{"formula": "CuGaO2", "sg": "I4mm", "case": "at 4 GPa", "experiment": "CuGaO2 (R-3m) at ambient pressure: volume = 11.32 Å³/atom (diffraction)", "xc": "r2SCAN+D3(BJ)", "volume [Å³/atom]": 12}
{"formula": "HfMoN₂", "sg": "P3̄m1, trigonal", "xc": "DFT (PBEsol)", "remark": "doubtful: it includes the strain energy of another functional's geometry", "energy of formation [eV/atom]": -1.2}
{"formula": "Li2TaNbO6", "sg": "R-3", "xc": "revTPSS", "remark": "doubtful: it includes the strain energy of another functional's geometry", "energy of formation [eV/atom]": -2.5}
{"formula": "HfNbCN", "sg": "P6̄m2, hexagonal", "xc": "PET-OMAD-S (machine-learned potential)", "volume [Å³/atom]": 13}